Simulation summary

With MACE-MPA-0 (machine-learned potential), we obtain for Ag3Bi2K3 in P-6m2, #187 a cell volume per atom of 32.7 Å^3/atom. Calculations on 1T-TiTe2 in P-3m1 with rev-vdW-DF2 yield an electronic DOS in a window of about ±0.2 eV centered on the Fermi energy of 0.486 states/eV per atom and a mean Fermi speed of 4.201 10⁵ m/s. With PBE, we obtain for Mg2Ga2O5 in P21/m an effective mass of electrons of 0.33 m_0. With PBEsol, we obtain for NiO in P63/mmc a largest local magnetic moment (spin contribution) of 1.240 Bohr magnetons. In the lab, NiO (Fm-3m) shows an ordered moment of 1.8 μB (for Ni, antiferromagnetic). Calculations on Br2I2MgPb in Pmm2, #25 with HSE06@PBE yield a calculated minimum vertical band gap of 3.329 eV. With PBE+D3(BJ), we obtain for ReSSe in P-1 (-2% biaxial strain in the (001) plane) an effective mass of electrons of 1.13 m_0. Calculations on silver aluminate in R3m, #160 with MACE-MPA-0 (machine-learned potential) yield a formation energy from the elements of -2.00 eV atom⁻¹. With r2SCAN, we obtain for a nanosheet of Br6PbZr (under an in-plane biaxial strain of +1.5%) a calculated minimum vertical band gap of 3.133 eV. With PBEsol, we obtain for Co4Fe7Ni3 in P4/mmm, #123 (-1.5% [001] uniaxial strain) a net magnetic moment μ of 1.98 Bohr magnetons per atom. Calculations on O4SiSn in I4_1md, #109 with LDA yield a minimum optical phonon frequency ω_min at the Γ point (imaginary modes negative) of 147.7 cm-1, an ε∞ (isotropic average) of 3.939, a n_avg (long-wavelength limit, mean over directions) of 1.985 and a birefringence Δn (ne − no) of 0.082. Calculations on ZrTi3S8 in Cmmm with PBE yield a minimum optical phonon frequency ω_min at the Γ point (imaginary modes negative) of 19.62 cm-1. With PBE+D3(BJ), we obtain for 2H-tungsten diselenide (under biaxial strain of +3% in the (0001) plane) (remark: without LO-TO splitting) a top zone-centre optical mode of 297 cm-1. In experiments on unstrained WSe2 (P63/mmc), the highest zone-centre phonon is 310 cm⁻¹ (resonant Raman scattering). With PBE, we obtain for GeN4SnZn2 in Pc, #7 (+1.5% [001] uniaxial strain) a strain energy of 1.790 meV atom⁻¹ and a σ (uniaxial, tension positive) of 3.083 GPa. Calculations on AsNNb2O in P2/m, #10 (at 6 gigapascals) with TPSS yield an electronic DOS in a window of about ±0.2 eV centered on the Fermi energy of 0.474 states/eV per atom. Calculations on rock-salt barium selenide in Fm-3m, #225 (under biaxial strain of +1.5% in the (001) plane) with HSE06@PBE yield a calculated bandgap of 2.73 eV. Measurements on unstrained BaSe (Fm-3m) find a band gap of 3.6 eV. Calculations on iron distannide in P4/mmm, #123 with MACE-MPA-0 (machine-learned potential) yield a Voigt–Reuss–Hill shear modulus of 26.03 GPa, a Young's modulus (Voigt–Reuss–Hill average) of 66.92 GPa, a C11 of 96.50 GPa, a C12 of 39.54 GPa, a C13 of 15.85 GPa and a C33 of 132.7 GPa. Calculations on Zr4Al2CN in P312 with BLYP (remark: doubtful: it includes the strain energy of another functional's geometry) yield a formation energy from the elements of -0.97 eV atom⁻¹. Calculations on cubic strontium titanate with PBEsol yield a Voigt–Reuss–Hill shear modulus of 117.7 GPa, a Young's modulus (Voigt–Reuss–Hill average) of 291.7 GPa, a C11 of 350.6 GPa, a C12 of 103.7 GPa and a C44 of 114.1 GPa. In the lab, it shows a shear modulus of 116.78 GPa (perovskite, 298 K, Hill average of single-crystal elastic constants, ultrasonic pulse), a Young's modulus of 267 GPa, a C11 of 322 GPa (cubic perovskite, resonant ultrasound spectroscopy), a C12 of 105 GPa (cubic) and a C44 of 123.6 GPa (single crystal, 293 K, ultrasonic). Calculations on Cd4S4SeZn in Cm, #8 (+2.4% [010] uniaxial strain) with PBEsol yield a strain energy of 2.178 meV atom⁻¹ and a σ (uniaxial, tension positive) of 1.271 GPa. With PBE, we obtain for a sheet of InTeI (+3% uniaxial strain along a shortest lattice vector) an a-axis lattice constant of 8.082 Å, a cell length b of 8.487 Å, a mean nearest-neighbour distance of 2.788 Å, a thickness d from the bottommost to the topmost atom of 4.993 Å, a shortest Te nearest-neighbour distance of 2.855 Å and a maximum distance from Te to its first-shell neighbors of 2.893 Å. Calculations on N2NbV in P-6, #174 (under biaxial strain of -3% in the (0001) plane) with PBEsol yield a strain perpendicular to the (0001) plane of 1.124 %. With PBE+D3(BJ), we obtain for AlB3N4 in Imm2, #44 (at 2 gigapascals) a cell volume per atom of 9.7 Å^3/atom. With PBE, we obtain for fcc palladium a cell volume per atom of 15.3 Å^3/atom. When it is measured, the volume is 14.75 Å³/atom (diffraction). With PBE, we obtain for Cl2GdP2Ta in R-3m, #166 a calculated bandgap of 0.00 eV.